First-principles data

r²SCAN+D3(BJ) run on In2TeSe [Pmn21, orthorhombic], isolated sheet, 2-layer stack finished: ionization energy = 5.5 eV
PBE+D3 run on AlCl3 (aluminum chloride) [C2/m, monoclinic], isolated sheet, 3-layer stack finished: ionization energy = 7.8 eV
PBE0@PBE run on Zn2STe (11-20) [R3m, rhombohedral], 6.1 Å slab finished: ionization energy = 6.5 eV
DFT (LDA) run on MoTe2 (molybdenum telluride), isolated sheet finished: ionization energy = 5.1 eV
DFT-PBEsol run on α-CuInSe2 (110), 8.2 Å slab finished: ionization energy = 5.1 eV; vs expt.: CuInSe2 (I-42d): ionisation energy 5.65 eV (single crystal, (011) face, photoelectron spectroscopy)
DFT-r2SCAN run on orthorhombic BaI2 (010) [Pnma, orthorhombic], 8.2 Å slab finished: ionization energy = 7.0 eV
rVV10 run on Ge2SSe [P21/m, monoclinic], isolated sheet, 2-layer stack finished: ionization energy = 4.9 eV; vs expt.: Ge2SSe (alloy, Pnma): ionisation energy 5.6 eV (XPS)
DFT-PBEsol run on cubic Cs3AlF6 (110), 6.5 Å slab finished: ionization energy = 6.3 eV
DFT-r2SCAN run on CaCd2As2 (calcium cadmium arsenide) [P-3m1, trigonal], (11-20) slab, 8.7 Å slab finished: ionization energy = 4.4 eV
HSE06@PBE run on NaC [I41/acd], (110) surface, 9.6 Å film finished: ionization energy = 5.8 eV
PBE+rVV10L run on HfSSe [P3m1], sheet, 2 layers finished: ionization energy = 5.7 eV
PW91 run on PbBrCl, isolated sheet finished: ionization energy = 7.2 eV
DFT-PBEsol run on InGaAl2O6 (indium gallium aluminum oxide) [P-3m1, trigonal], (10-10) slab, 11.0 Å slab finished: ionization energy = 6.0 eV
DFT-r2SCAN run on BPS4 (100) [I-4, tetragonal], 10.6 Å slab finished: ionization energy = 5.8 eV
DFT-PBEsol run on Cs2GeCl6, thin (111)-oriented layer, thickness ≈ 11 Å, Cu substituted for the outermost Cs finished: ionization energy = 6.7 eV
PBEsol+D3 run on tetragonal AgInS2 (110), 4.1 Å slab finished: ionization energy = 6.1 eV
DFT-PBEsol run on stishovite (SiO2), (100) slab, 6.3 Å slab finished: ionization energy = 8.7 eV; vs expt.: SiO2 (amorphous): ionisation energy 9.4 eV
MS2 run on ZrO2 (zirconium oxide), thin (100)-oriented layer, thickness ≈ 8 Å, S substituted for the outermost O finished: ionization energy = 6.8 eV
HSE06@PBE run on Y2GaAlN4 (yttrium gallium aluminum nitride) [Cm, monoclinic], (010) slab, 8.7 Å slab finished: ionization energy = 4.3 eV
DFT (LDA) run on Na4OBr2 [I4/mmm], (001) surface, 21.8 Å film (remark: doubtful: the cell may not be fully relaxed) finished: ionization energy = 4.5 eV
DFT-PBEsol run on Ca2NH (10-10) [P-3m1, trigonal], 6.0 Å slab finished: ionization energy = 3.6 eV
vdW-DF2 run on Si3H, isolated sheet finished: ionization energy = 5.1 eV
DFT-PBE run on In4Ga4SeS3Te4, isolated sheet (remark: doubtful) finished: ionization energy = 5.4 eV
PBE+D3(BJ) run on Hf2ZrTiN4Br4 [Fmm2, orthorhombic], isolated sheet, 1-layer (remark: doubtful) finished: ionization energy = 6.4 eV
optB86b-vdW run on HfS3 (hafnium sulfide) [P21/m, monoclinic], isolated sheet, 1-layer finished: ionization energy = 6.0 eV
PBEsol+D3 run on CaPbF4 (calcium lead fluoride) [P21/m, monoclinic], (010) slab, 3.8 Å slab finished: ionization energy = 7.0 eV
DFT-PBEsol run on lacunar spinel V4GaS8 (001) [F-43m, cubic], 4.8 Å slab finished: ionization energy = 5.2 eV
DFT-PBEsol run on Mg3Zn2O5 [I4/mmm], (110) surface, 4.2 Å film finished: ionization energy = 5.1 eV
HSE06@PBE run on NaAgClBr (11-20) [R3m, rhombohedral], 6.1 Å slab finished: ionization energy = 6.3 eV
rSCAN run on NaBiS2 (sodium bismuth sulfide) [R-3m, rhombohedral], (11-20) slab, 12.2 Å slab finished: ionization energy = 5.0 eV
revTPSS run on In3PSb2 (010) [Imm2, orthorhombic], 6.7 Å slab finished: ionization energy = 4.8 eV
revPBE+D3 run on KMgAs (potassium magnesium arsenide) [P63mc, hexagonal], (11-20) slab, 8.9 Å slab finished: ionization energy = 2.2 eV